Q: What does HSE06@PBE give for a (001)-oriented surface of GeSi₂ in C2/m (H-terminated 13.5 Å slab)?
A: The electron affinity is 3.44 eV.

Task: estimate the PBEsol result for gray antimony (Sb).
Answer: cell length a 4.327 angstrom, lattice parameter c 11.05 angstrom, calculated density 6.770 g/cc, mean distance to the closest neighbouring atom 2.931 angstrom and shortest interatomic distance d_min 2.931 angstrom
In the lab, Sb (R-3m) shows a = 4.31, c = 11.279 Å (arsenic structure, 299 K, X-ray diffraction) and a density of 6.691 g/cm³ (at STP).

Q: What does WC give for a neutral As-site vacancy (site 2 of 4) in Ga₃AlAs₄ in Pm (32-site supercell, all Δμ = 0 relative to the elemental phases) (remark: doubtful: it includes the strain energy of another functional's geometry)?
A: The ΔEf is 3.47 eV.

Q: What does PBE give for Ti₂AlGaO₆ in R3?
A: The density of states N(E) averaged over approximately EF ± 0.4 eV is 0.504 states/eV per atom, the electron spin polarization in an energy window around EF is 95.71 % and the highest spin magnetic moment among all atomic sites is 0.788 μ_B.

Task: estimate the PBE result for the (010) surface of Ga3Al2P5 in Cm (3.8 Å film).
Answer: ionization energy 5.76 eV

Task: estimate the PBEsol result for Cu substituting for Ag (site 4 of 4) in Ag9In2Sn in P2/m (1 in 18).
Answer: substitution energy E_sub 0.34 eV

Task: estimate the LDA result for substitutional Co on the Cr site in CuCrS₂ in R3m (doped with 25% cobalt and biaxially strained by +3% in the (0001) plane) (remark: doubtful: the moment doesn't fit the electron count, so bands are partly filled on this k-mesh).
Answer: total spin moment per cell 8.283 μ_B and highest spin magnetic moment among all atomic sites 2.556 μ_B

Task: estimate the PBEsol result for a (11-20)-oriented surface of CoPd in P-6m2 (t_film = 6.6 Å).
Answer: work function Φ 4.67 eV

Q: What does PET-MAD-S 1.6 (machine-learned potential) give for a (11-20)-oriented surface of MgZnTe₂ in P3m1 (t_film = 8.8 Å)?
A: The surface formation energy is 0.31 J m-2.

Q: What does BLYP give for Pd in Fm-3m?
A: The density of states N(E) averaged over approximately EF ± 0.2 eV is 2.087 states/eV per atom and the avg. Fermi velocity vF is 2.931 10⁵ m/s.

Task: estimate the r²SCAN+D4 result for La₄AgAuCu₂Se₈ in P2 (remark: doubtful: it includes the strain energy of another functional's geometry).
Answer: formation energy from the elements -1.51 eV per atom

Q: What does PBE0@PBE give for a (100)-oriented surface of cristobalite-like BAsO₄ (t_film = 4.6 Å)?
A: The computed band gap Eg is 5.41 eV.

Task: estimate the PBE result for a slab model of the (100) surface of Y₂Sc₃N₅ (approx. thickness: 10 Å, orientation: {211} (parent cubic basis)).
Answer: electron affinity 2.81 eV

Q: What does MACE-MPA-0 (machine-learned potential) give for substitutional Sn on the Ge site (site 5 of 6) in Ge₆SiC in P3m1 (1-in-24 replacement)?
A: The substitution energy E_sub is 0.54 eV.

Q: What does rSCAN give for Cr substituting for Re in hexagonal ReB2 in P63/mmc (1 in 8)?
A: The density of states N(E) averaged over approximately EF ± 0.4 eV is 0.251 states/eV per atom.

Task: estimate the rev-vdW-DF2 result for neutral Sb on the Ge site in GeSb₂Se₄ in R3m (28-site supercell, all Δμ = 0 relative to the elemental phases).
Answer: ΔEf 0.28 eV

Task: estimate the r2SCAN result for Cu₄Al₃ in R-3m.
Answer: density of states N(E) averaged over approximately EF ± 0.2 eV 0.296 states/eV per atom

Task: estimate the PBEsol result for a neutral Al-site vacancy (next to 8 Al and 4 Ni) in NiAl₃ in Cmmm (periodic cell with 48 atoms).
Answer: mean outward NN displacement Δr around the defect -0.152 angstrom and largest displacement of a host atom 1.496 angstrom

Q: What does HSE06@PBE give for the (010) surface of Li2GaAlO4 in C2/m (5.8 Å film)?
A: The computed direct band gap is 4.779 eV.

Task: estimate the MACE-MPA-0 (machine-learned potential) result for Si₃Ge₂Sn in Imm2.
Answer: formation energy from the elements 0.08 eV per atom

Q: What does PBE give for Pb6S5Se in C2/m?
A: The VRH shear modulus G is 30.45 GPa, the Young's modulus (Voigt–Reuss–Hill average) is 76.33 GPa, the VRH Poisson's ratio is 0.253, the polycrystalline longitudinal sound velocity is 3.547 km s⁻¹ and the isotropic aggregate VS is 2.039 km s⁻¹.

Task: estimate the PET-OMat-S (machine-learned potential) result for a sheet of In5GaTe5Se.
Answer: mixing enthalpy ΔH_mix with respect to In₅GaSe₆ and In₅GaTe₆ in the same 2D structure 11.64 meV per atom

Q: What does r2SCAN give for a (110)-oriented surface of AuLiGa in F-43m (t_film = 10.6 Å)?
A: The work function Φ is 3.54 eV.

Q: What does PBEsol give for TlPbI₃ in Cmcm?
A: The cell length a is 4.570 angstrom, the unit-cell edge length b is 14.88 angstrom and the lattice parameter c is 11.67 angstrom.
When it is measured, a = 4.625, b = 14.885, c = 11.857 Å (diffraction, on the paper's own axes).

Task: estimate the PBE result for SrAlSi in P-6m2.
Answer: density of states N(E) averaged over approximately EF ± 0.4 eV 0.363 states/eV per atom

Q: What does r2SCAN give for GaAlO₃ in R-3?
A: The computed direct band gap is 4.615 eV.
As measured, GaAlO3 (alloy, R-3c) has a band gap of 6.45 eV (film, XPS energy-loss onset).

Task: estimate the SevenNet-l3i5 (machine-learned potential) result for Zr₂TaSi₉C₁₂ in P31m.
Answer: VRH shear modulus G 76.88 GPa, Young's modulus (Voigt–Reuss–Hill average) 202.9 GPa, maximum zone-centre vibrational frequency of the computational cell 839.4 cm⁻¹, ΔH_mix relative to TaSi₃C₄ (P3m1) and ZrSi₃C₄ (P3m1) -22.77 meV per atom, VRH Poisson's ratio 0.320 and polycrystalline longitudinal sound velocity 8.067 km s⁻¹

Q: What does PBEsol+D3 give for a (001)-oriented surface of Ca₃NAs in Pnma (t_film = 6.6 Å) (remark: doubtful: it includes the strain energy of another functional's geometry)?
A: The surface formation energy is 1.17 J m-2.

Task: estimate the PBE result for the (010) surface of Fe2CoNi in Cm (7.5 Å film).
Answer: mean distance to the closest neighbouring atom 2.403 angstrom, slab thickness d between the centres of the outermost atoms 6.152 angstrom and shortest interatomic distance d_min 2.357 angstrom

Q: What does PBEsol give for LiGeTaO₅ in C2/c?
A: The volume per atom is 12.6 Å³/atom.
In the lab, it shows a volume of 12.59 Å³/atom (diffraction).

Q: What does PET-OMAD-S (machine-learned potential) give for Pd3Ag2CuSn2 in Pmm2?
A: The formation energy from the elements is -0.26 eV per atom.

Q: What does PBE give for a (101)-oriented surface of Li₂PdH₄ in I4/mmm (t_film = 7.4 Å)?
A: The computed band gap Eg is 2.02 eV.